Crystal  Space group  Case  Method  Remark  Result  measured
Rh3Al5  Fmm2  -  rVV10  doubtful: it includes the strain energy of another functional's geometry  formation energy -0.6 eV per atom  -
ordered Mg0.5Zn0.5O  P4/mmm, tetragonal  pressure: 15 GPa  DFT-LDA  -  average volume per atom 9 Å³ per atom  -
In4AlSb3P2  Cm, monoclinic  -  r2SCAN+D4  -  computed E_gap 0.5 eV  -
Hf4Ta4Se3S  I4mm, tetragonal  -  rVV10  -  formation energy -0.8 eV per atom  -
TiFeCoSi  F-43m, cubic  constrained to the CrFeCoSi lattice  DFT (PBEsol)  -  N(E) within ~0.2 eV of EF 0.504 states/eV per atom; average vF 2.177 10⁵ m/s; spin polarization P close to the Fermi level 85.95 %; maximum local spin moment 0.573 μ_B  -
CsBaSrO6I  R3  -  DFT (PBEsol)  -  lowest ω_opt(Γ) (< 0 if imaginary) 41.11 cm^-1; mean electronic dielectric constant ε∞ 3.383; n∞ (orientational average) 1.839; refractive index difference ne − no -0.070  -
BaSiP2O8  C2/m, monoclinic  -3% strain applied along the [010] axis  r2SCAN meta-GGA  -  length of lattice vector a 8.038 Å; b lattice parameter 4.825 Å; lattice parameter c 7.713 Å; ρ_calc 3.957 g/cm3; avg. NN distance rNN 1.648 Å; min. Ba–1NN distance 2.789 Å  -
KY2F7  Cmmm, orthorhombic  -  r2SCAN meta-GGA  -  ρ_calc 3.431 g/cm3; avg. NN distance rNN 2.288 Å; length of lattice vector a 7.002 Å; b lattice parameter 11.18 Å; lattice parameter c 4.328 Å; average Y-site bond length (7 nearest neighbors) 2.219 Å  -
GaBAs2  R3m  +1% biaxial strain in the (10-10) plane, other dimensions held  GLLB-SC  -  computed smallest valence-to-conduction band gap at the same k-point 0.469 eV  -
Mo3Ru  Pm-3n, cubic  -  OFR2  -  N(E) within ~0.2 eV of EF 1.136 states/eV per atom  -
Ga2GeSe  I-42d, tetragonal  -  MS-PBEl  -  electron effective mass 0.03 mₑ  -
SrAuIn2Ge  I4mm, tetragonal  uniaxial strain ∥ [110]: +1%, transverse dimensions constant  PET-OMat-S (machine-learned potential)  -  lowest ω_opt(Γ) (< 0 if imaginary) 48.10 cm^-1  -
FrRb2TaO4  I-42m  +2% biaxial strain in the (001) plane, other dimensions held  DFT (PBEsol)  -  energy difference ΔE with respect to the unstrained lattice 4.078 meV atom⁻¹; average in-plane normal stress (+ tensile, − compressive) 1.318 GPa  -
Mn2CoSn  F-43m  -2.4% uniaxial strain along [111]  r2SCAN meta-GGA  -  N(E) within ~0.2 eV of EF 0.293 states/eV per atom; average vF 6.144 10⁵ m/s; spin polarization P close to the Fermi level 11.06 %; maximum local spin moment 3.896 μ_B; energy difference ΔE with respect to the unstrained lattice 5.918 meV atom⁻¹; σ_uniaxial (tensile > 0) -5.596 GPa  -
NaHHfF6  P1, triclinic  -  DFT (PBEsol)  -  average volume per atom 14 Å³ per atom  -
ZrTaW2Si2  Fmm2, orthorhombic  -  r2SCAN meta-GGA  -  average volume per atom 16 Å³ per atom  -
CuAl2-type FeGe2  -  -  DFT-LDA  -  magnetic moment 0.4 Bohr magnetons per atom  -
Ba3In2O6  I4/mmm, tetragonal  [110]–[001] shear strain: +4.5%  HSE12  without LO-TO splitting  ω_max(Γ) 586 cm^-1  -
scheelite LuVO4  -  (110) plane strained biaxially by -2.4%  r2SCAN meta-GGA  -  computed E_gap 2.8 eV  unstrained LuVO4 (I41/amd): band gap 3.87 eV (luminescence excitation spectra)
PbSnO3  Cmcm, orthorhombic  -  r2SCAN meta-GGA  -  formation energy -1.6 eV per atom  -
MgVO2  C2/m, monoclinic  -  r2SCAN meta-GGA  doubtful  hole effective mass (harmonic mean over directions) 3.063 mₑ  -
Ag2GaO4  I4_1/a, tetragonal  -  HSE06 hybrid DFT  -  average volume per atom 12 Å³ per atom  -
Cd2SiO4  C2/m  -  r2SCAN+rVV10  -  formation energy -1.8 eV per atom  -
Sc2CdO4  R3m  -  SCAN  doubtful: it includes the strain energy of another functional's geometry  formation energy -3.0 eV per atom  -
Sr2HfS4  I4/mmm  -  optPBE-vdW  -  elastic-constant Debye temperature TD 298.4 K  -
LaNiAs  P6_3/mmc, hexagonal  -  TM  -  N(E) within ~0.2 eV of EF 0.444 states/eV per atom  -
VZn3  P63/mmc  -  HSE06 hybrid DFT  -  computed E_gap 0.0 eV  -
Cs2OsO2F4  C2/m, monoclinic  +2.4% strain applied along the [001] axis  DFT (PBEsol)  without LO-TO splitting  ω_max(Γ) 927 cm^-1  -
Zn4Hf4BiSb3  I4mm, tetragonal  -  BEEF-vdW  doubtful: it includes the strain energy of another functional's geometry  mixing enthalpy with respect to P4/nmm ZnHfBi and P4/nmm ZnHfSb 5.754 meV atom⁻¹  -
Pd4S  P-42_1c, tetragonal  +3.6% strain applied along the [100] axis  HSE03  without LO-TO splitting  ω_max(Γ) 363 cm^-1  -
SiB6  Pm-3m, cubic  -  r2SCAN meta-GGA  without LO-TO splitting  ω_max(Γ) 1310 cm^-1  -
Ti2MoRu  Fm-3m, cubic  -  AM05  -  N(E) within ~0.2 eV of EF 0.944 states/eV per atom; average vF 4.851 10⁵ m/s  -